First-principles data

Pt7Al [Fm-3m], +1% uniaxial strain along [111] / r²SCAN+SOC / strain energy Es: 1.172 meV/atom / longitudinal stress in uniaxial tension (+) or compression (−): 2.426 GPa
SrPd5Ga2 [Immm], -2.4% biaxial strain in the (100) plane / r2SCAN / electronic density of states near the Fermi level (within about 0.2 eV): 0.271 states/eV per atom / strain energy Es: 12.48 meV/atom / average in-plane stress (tensile positive): -4.812 GPa
LuV2 [P6/mmm] / r2SCAN / electronic density of states near the Fermi level (within about 0.2 eV): 0.925 states/eV per atom / mean Fermi velocity ⟨vF⟩: 3.016 10⁵ m/s
K2MnGeF6 [R-3], +1% biaxial strain in the (0001) plane / PBEsol / volume per atom: 15.5 A^3/atom
Sr2Cu2O5 [Pbam], +1.2% uniaxial strain along [100] / HSEsol / strain energy Es: 0.754 meV/atom / longitudinal stress in uniaxial tension (+) or compression (−): 1.669 GPa
SnBi2HfO6 [R3] / r2SCAN / directional harmonic mean hole mass ⟨1/mh*⟩⁻¹: 0.785 m0 / elastic constant C11: 157.0 GPa / elastic constant C12: 141.9 GPa / elastic constant C13: 37.70 GPa / elastic constant C33: 75.93 GPa
Ba3Te2O9 [R-3m] / PBEsol / bulk elastic modulus: 100 GPa
In3Au2Sb3P2 [C2/m] / PBEsol / a: 13.89 Å / lattice constant b: 3.877 Å / c lattice constant: 9.844 Å / volumetric mass density: 8.527 g cm⁻³ / average distance from each atom to its closest neighbor: 2.687 Å / lattice angle β of the conventional cell: 121.1 degrees
CaRhCoSnSi [Imm2] / PBEsol / electronic density of states near the Fermi level (within about 0.2 eV): 0.407 states/eV per atom
high-pressure δ-vanadia / GW (G0W0 from r²SCAN) / computed energy gap: 2.36 eV; vs measured: V2O5 (orthorhombic Pmmn): optical gap = 2.08 eV (powder, 300 K, UV-vis diffuse reflectance)
MgZnLa2Ge2 [Immm] / PET-MAD-S 1.6 (machine-learned potential) / Hill shear modulus: 32.13 GPa / E_Hill: 79.82 GPa / polycrystalline Poisson's ratio ν (Hill average): 0.242 / isotropic aggregate VP: 4.003 km s⁻¹ / transverse sound velocity vt of the polycrystalline aggregate: 2.335 km s⁻¹ / θD from elastic constants: 267.0 K
Cu2AlF5 [Immm] / PBEsol / ΔHf: -2.15 eV atom⁻¹
Co2Ru2GeSi [P4mm], on the lattice of Co2Ni2GeSi / HISS / electronic density of states near the Fermi level (within about 0.2 eV): 0.662 states/eV per atom
Cd3S2Se [C2/c] / revM06 / computed energy gap: 2.45 eV
Au2HgSnS2Te2 [Fmm2], on the lattice of Ag2HgSnS2Te2 / PBEsol / electronic density of states near the Fermi level (within about 0.2 eV): 0.186 states/eV per atom
Au6InSn [Cmmm] / LDA / ΔHf: -0.06 eV atom⁻¹